[BLYP] La10OSe14 (I41/acd, no. 142): formation energy = -2.18 eV/atom
[MS2] tetragonal zircon bismuth vanadate (I41/amd, no. 141): elastic constant C33 = 288 GPa, elastic constant C44 = 37.9 GPa, elastic constant C66 = 11.3 GPa
[HSEsol] Cu3Au-type CrPt3: lattice parameter along the a axis = 3.872 Å [lab value: a = 3.873 Å (diffraction)]
[MS2] Lu (P63/mmc): K0 = 52 GPa [lab value: bulk modulus 47.6 GPa (hcp, 300 K)]
[MS2] rutile ruthenium dioxide (remark: the same as without the splitting, since it is a metal in MS2): top Γ-point phonon frequency ν_max with the long-range dipole-dipole (LO-TO) correction = 713 cm⁻¹
[rVV10] Ni3Sn-type Sc3In: lattice parameter along the a axis = 6.416 Å, length of lattice vector c = 5.211 Å [lab value: a = 6.421 Å (Ni3Sn type)]
[DFT-PBEsol] Li3BO3 (P21/c): formation energy = -2.29 eV/atom
[PBE0] C15 GdPt2 (remark: in its own antiferromagnetic order): net spin moment = 0.00 μB per atom [lab value: net moment 2.33 μB/atom (roughly, by magnetic measurements)]
[DFT (LDA)] La2MgTiO6 (P21/c): ε∞ = 5.28
[DD-r²SCANH with spin-orbit coupling] CsYZnSe3 (Cmcm, no. 63), geometry optimized at the r²SCAN+rVV10 level: calculated direct band gap = 3.70 eV [lab value: band gap 2.41 eV ((010) face, optical)]
[DFT (r2SCAN)] BiO(IO3) (Pca21): lattice parameter along the a axis = 5.661 Å, lattice parameter b = 11.112 Å, length of lattice vector c = 5.739 Å [lab value: a = 5.658, b = 11.039, c = 5.748 Å (296 K, diffraction, on the paper's own axes)]
[DFT-PBE] Ba2YGaTe5 (Cmc21, no. 36): calculated energy gap = 0.45 eV [lab value: band gap 1.08 eV (powder, diffuse reflectance)]
[G0W0 and the Bethe-Salpeter equation, for the lowest exciton, which may be dark or indirect] cesium silver bismuth bromide (Cs2AgBiBr6) (Fm-3m, no. 225), geometry optimized at the r²SCAN+rVV10 level (remark: estimated for the indirect exciton, with the direct one at 3.43 eV): calculated opt. band gap = 2.24 eV [lab value: band gap 1.9 eV (double perovskite)]
[vdW-DF2] KAg2SbS3 (P-1, no. 2): atomic volume = 27.9 Å^3/atom [lab value: volume 24.70 Å³/atom (293 K, diffraction)]
[revTPSS] bismuth thiophosphate (BiPS4) (Ibca, no. 73): atomic volume = 24.2 Å^3/atom [lab value: volume 24.13 Å³/atom (diffraction)]
[revPBE+D3] aluminum oxychloride (AlOCl) (Pmmn, no. 59): formation energy = -2.38 eV/atom [lab value: formation enthalpy -794.8 kJ/mol (powder, 298 K, solution calorimetry)]